{"formula": "rhombohedral HfTa2VC3", "sg": "#160", "xc": "OFR2", "density of electronic states g(E) within roughly 0.2 eV on either side of the Fermi level [states/eV per atom]": 0.642}
{"formula": "B8 AlAs", "case": "+2% biaxial strain in the (0001) plane", "xc": "GFN1-xTB (tight binding)", "remark": "doubtful: it relaxed to a cell whose proportions differ from the given one's by over 8%", "volume per atom [Å³/atom]": 17.2, "observed": "unstrained AlAs (F-43m): volume = 22.67 Å³/atom (diffraction)"}
{"formula": "tetragonal MgPd5Cd2", "sg": "#139", "xc": "r2SCAN", "a [Å]": 4.274, "c [Å]": 14.07, "density [g/cm³]": 10.09, "mean nearest-neighbor separation [Å]": 2.753}
{"formula": "ZnHg4Se2Te3", "sg": "C2/m", "xc": "PBEsol+D3(BJ)", "theoretical band gap Eg [eV]": 0.00}